Calculated properties

[HSEsol] double perovskite strontium aluminum tantalate: formation energy from the elements = -3.29 eV per atom
[r²SCAN] hexagonal iron monogermanide, (20-21)-oriented surface: work function = 4.52 eV
[r2SCAN+U] Ba2La4CuPtO10 (Cmmm): cell volume per atom = 15.5 Å^3/atom
[r2SCAN+rVV10] Cu2MgSiTe3S (Cm), (0 0 1)-oriented surface (remark: may be polar): E_surf = 0.78 J m-2
[the Bethe-Salpeter equation (on r2SCAN's bands)] NaHgCl3 (sodium trichloromercurate) (Pnma): BSE binding energy of the lowest singlet exciton = 1.267 eV, singlet–triplet energy gap ΔE_ST = 345.2 meV, f_osc (first bright exciton, optimal polarization) = 0.7 per nm³, total oscillator strength f_tot of the first bright exciton = 0.23 per nm³, energy spacing from the lowest singlet exciton (S_1) to the first nondark one = 10 meV, energy of the first bright exciton relative to the lowest singlet exciton = 10 meV
[r2SCAN, from the Fermi surface] CaGa2Al2 (I4/mmm): average Drude plasma frequency = 4.58 eV
[r²SCAN] RbSc(SeO3)2 (P63mc): compression modulus = 39 GPa
[r2SCAN+rVV10] CaAl2O4 (P21): cell volume per atom = 12.6 Å^3/atom; vs lab value: CaAl2O4 (P21/c): volume 12.76 Å³/atom (diffraction)
[r2SCAN+rVV10] Pb3Sb8 (R-3m): lowest zone-center optical phonon frequency = 25 cm^-1, frequency of the highest optical mode at q = 0 neglecting LO–TO splitting = 160 cm^-1
[HSE06] Ba2Tm2Zn8O13 (Cm): density = 6.32 g/cc, E_hull (compound itself excluded from the hull) = 48 meV atom⁻¹
[HSE06+D3] Al2BiAs (I-42d): calculated lowest direct bandgap = 1.49 eV, calculated band gap with SOC = 1.14 eV, density = 5.42 g/cc, E_hull (compound itself excluded from the hull) = 64 meV atom⁻¹
[r²SCAN] Mn3Ga2Al (P4/mmm), (1 0 2)-oriented surface: E_surf = 1.47 J m-2
[the Boltzmann equation for a metal (r2SCAN, scaled by Ziman's formula, with PBEsol's spin-orbit correction)] HfTa2C3 (Immm): electrical resistivity due to phonon scattering at 77 K in the Ziman approximation, using r2SCAN with any correction for spin-orbit interaction = 2.71 μΩ cm
[r²SCAN] CaSc4O6 (C2/m): density = 3.96 g/cc, E_hull (compound itself excluded from the hull) = 128 meV atom⁻¹, E_coh = 6.59 eV per atom, density of states at the Fermi energy = 0.33 per eV per atom
[r²SCAN] Y4P3Se (I4/mmm): ρ(300 K) = 16.3 μΩ cm
[r2SCAN+rVV10] Ag2TeS (Cmc21): calculated bandgap = 0.00 eV
[r2SCAN0] Y3AlO6 (Cmc21): calculated lowest direct bandgap = 7.39 eV, density = 5.03 g/cc, E_hull (compound itself excluded from the hull) = 18 meV atom⁻¹
[r²SCAN] NaInGeSe4 (I-4): net magnetization = 0.00 μB per atom
[TASK] Ag3Ga(PO4)2 (C2/m): calculated difference between the minimum direct gap and the fundamental gap with the TASK functional = 0.20 eV
[r²SCAN] Sc5SbSe4 (Immm): phonon-limited resistivity at 300 K along the most conductive direction (r2SCAN) = 49.56 μΩ cm, ratio of the largest to the smallest principal resistivity calculated with r2SCAN = 1.24, Ziman resistivity ρ_e-ph at T = 77 K (r²SCAN) = 10.87 μΩ cm, r2SCAN phonon-limited TCR at 300 K = 0.349 % per K, r2SCAN Drude scattering time τ at 300 K = 4.0 fs, plasma energy ħω_p (r2SCAN) = 4.68 eV
[HSE06] perovskite NaSbO3 (Pnma): calculated bandgap = 3.02 eV; vs lab value: NaSbO3 (ilmenite, R-3): band gap 3.6 eV
[r²SCAN] Y3AlSe6 (Cmc21): lattice contribution to the thermal conductivity at 300 K, maximized over direction (Boltzmann equation, r2SCAN functional) = 2.45 W/mK
[PBEsol] γ-Nb4N3, (0 0 1)-oriented surface: E_surf = 1.94 J m-2
[Boltzmann equation in r2SCAN] Y4NiMnCr2O12 (P-1), temperature: 300 (remark: without scattering by spins): isotropic average of the lattice thermal conductivity at 300 K at the r2SCAN level = 8.24 W/mK, minimum over directions of the lattice thermal conductivity κ_l at 300 K from r2SCAN Boltzmann transport = 7.90 W/mK, ratio of maximum to minimum directional lattice thermal conductivity at 300 K from the Boltzmann transport equation with the r2SCAN functional = 1.10